crystal & space group & theory & average volume per atom [Å^3/atom] & experimental value \\
\hline
Al2 B2 O7 Sr1 & R32 & SevenNet-l3i5 (machine-learned potential) & 14.3 & volume 13.84 Å³/atom (diffraction) \\
Hf1 O6 Pb1 Sr1 Ti1 & I-4 & PBEsol & 12.7 & - \\